1. Mo3Co3Al2 (R32), pressure: 8 GPa: PBEsol (remark: without LO-TO splitting) maximum zone-center phonon frequency (no LO-TO splitting) 361 1/cm
2. TiCo2Sn (Fm-3m), fixed HfCo2Sn cell: r2SCAN (remark: without LO-TO splitting) maximum zone-center phonon frequency (no LO-TO splitting) 192 1/cm
3. Mg2SeTe (P4/mmm): PET-MAD-S 1.6+D3(BJ) (machine-learned potential) (remark: without LO-TO splitting) maximum zone-center phonon frequency (no LO-TO splitting) 250 1/cm
4. NiZrF6 (Fm-3m), (001) biaxial strain, ε∥ = +1.5%, ε⊥ = 0: PBE0-1/3 (remark: without LO-TO splitting) maximum zone-center phonon frequency (no LO-TO splitting) 652 1/cm
5. Cs2SrPb2Se4 (C2/m), -1.5% isotropic strain within the (001) plane: PBEsol (remark: without LO-TO splitting) maximum zone-center phonon frequency (no LO-TO splitting) 177 1/cm
6. ScGaAl2N4 (P3m1), -1% [0001] uniaxial strain: r2SCAN (remark: without LO-TO splitting) maximum zone-center phonon frequency (no LO-TO splitting) 790 1/cm
7. Ag4Al (Immm), at 5 GPa: HSE06 (remark: without LO-TO splitting) maximum zone-center phonon frequency (no LO-TO splitting) 222 1/cm
8. Sn4SSeTe2 (R3m), +3.6% biaxial strain in the (11-20) plane: SOGGA (remark: doubtful: the cells may differ in a second way, such as a distortion that only some of them made, so their differences needn't come from the stated change; without LO-TO splitting) maximum zone-center phonon frequency (no LO-TO splitting) 189 1/cm
9. Au2Al2SeS3 (Cm), fixed Au2Ga2SeS3 cell: r2SCAN (remark: without LO-TO splitting) maximum zone-center phonon frequency (no LO-TO splitting) 418 1/cm
10. Ga2Al2PAs3 (Fmm2), +1.5% isotropic strain within the (001) plane: r2SCAN (remark: without LO-TO splitting) maximum zone-center phonon frequency (no LO-TO splitting) 408 1/cm
11. Zn2GeTe4 (I-4): SevenNet-l3i5 (machine-learned potential) (remark: without LO-TO splitting) maximum zone-center phonon frequency (no LO-TO splitting) 229 1/cm
12. LaHfIr2 (P4/mmm): vdW-DF-cx (remark: without LO-TO splitting) maximum zone-center phonon frequency (no LO-TO splitting) 175 1/cm
13. B20 CoSi (P213), +2.4% [110] uniaxial strain, lateral dimensions fixed: PBEsol (remark: without LO-TO splitting) maximum zone-center phonon frequency (no LO-TO splitting) 427 1/cm; vs experimental value: unstrained CoSi (P213): highest zone-centre phonon = 420 cm⁻¹ (single crystal, infrared reflectivity)
14. Sr4OSe3 (Pmmm): r2SCAN (remark: without LO-TO splitting) maximum zone-center phonon frequency (no LO-TO splitting) 242 1/cm
15. Cu2GeSTe2 (Imm2), +3% [001] uniaxial strain: PET-OMat-S (machine-learned potential) (remark: without LO-TO splitting) maximum zone-center phonon frequency (no LO-TO splitting) 266 1/cm
16. TiRh7 (Fm-3m), +2% isotropic strain within the (001) plane: HSE06 (remark: without LO-TO splitting) maximum zone-center phonon frequency (no LO-TO splitting) 252 1/cm
17. K2NaLiZn2S4 (C222): r2SCAN (remark: without LO-TO splitting) maximum zone-center phonon frequency (no LO-TO splitting) 447 1/cm
18. TiTaSnSe6 (P3m1): rVV10 (remark: without LO-TO splitting) maximum zone-center phonon frequency (no LO-TO splitting) 268 1/cm
19. Ca2Rh2Hg (Immm), fixed Ca2Rh2Zn cell: PBEsol (remark: without LO-TO splitting) maximum zone-center phonon frequency (no LO-TO splitting) 251 1/cm
20. Ti2SiC (P4/mmm), +1% uniaxial strain along [100]: r2SCAN (remark: without LO-TO splitting) maximum zone-center phonon frequency (no LO-TO splitting) 538 1/cm
21. TlHF2 (R-3m): vdW-DF3-opt2 (remark: without LO-TO splitting) maximum zone-center phonon frequency (no LO-TO splitting) 1533 1/cm
22. Pb2ZnSe3 (Cc), fixed Cd2ZnSe3 cell: r2SCAN (remark: without LO-TO splitting) maximum zone-center phonon frequency (no LO-TO splitting) 264 1/cm
23. L12 PtNi3, +2% isotropic strain within the (110) plane: MEAM (force field) (remark: without LO-TO splitting) maximum zone-center phonon frequency (no LO-TO splitting) 270 1/cm
24. anti-CdI2-type Ta2C: r2SCAN (remark: without LO-TO splitting) maximum zone-center phonon frequency (no LO-TO splitting) 654 1/cm